compound & space group & system & functional & remark & calculated electronic band gap [eV] & observed \\
\hline
tetragonal SrCuSe2 & P4/mmm & - & DFT-LDA & - & 0.00 & - \\
rhombohedral B2PAs & R3m & (10-10) plane strained biaxially by -1.2% & r2SCAN-L & - & 1.13 & - \\
CS14 & R-3m & - & RS-DDH & - & 4.52 & - \\
orthorhombic Mn2Co3Au3 & Pmmm & - & DFT-LDA & - & 0.00 & - \\
tetragonal Cr2Ru5Rh5 & P-4m2 & - & rVV10 & - & 0.00 & - \\
cubic Ni3AuC & Pm-3m & in the Ni3AuO lattice & GGA-PBEsol & - & 0.00 & - \\
orthorhombic CoAg2Ni6Cu6 & Fmm2 & at 4 gigapascals & PBEsol+DMFT & - & 0.00 & - \\
Ta2Pt2GeSi & Pmc21 & - & r2SCAN+rVV10 & - & 0.00 & - \\
HfSn3S6Se2 & P3m1 & +1.5% biaxial strain in the (10-10) plane & HSE03 & - & 0.93 & - \\
wolframite-type magnesium tungstate & P2/c & -1.5% [010] uniaxial strain, lateral dimensions fixed & r²SCAN & - & 3.75 & unstrained MgWO4 (wolframite, P2/c): band gap = 4.06 eV (direct, optical absorption) \\
monoclinic In2SeS & Cm & - & SCAN & - & 1.40 & - \\
triclinic C18H10Cl2O2S2 & P-1 & at 2 gigapascals & r2SCANh & - & 1.89 & C18H10Cl2O2S2 (P-1) at ambient pressure: optical gap = 2.08 eV (295 K, optical spectroscopy) \\
cubic Si3Sb4 & P-43m & - & GGA-PBEsol & - & 0.00 & - \\
tetragonal CuC4N6 & P4_2/mnm & in the MnC4N6 lattice & DD-RSH-CAM & - & 7.04 & - \\
Y4Ir7Pb6 & Im-3m & +0.5% uniaxial strain along [001] & HSE & - & 0.00 & - \\
orthorhombic Cd3SeTe2 & C222 & - & HSE & doubtful & 0.84 & - \\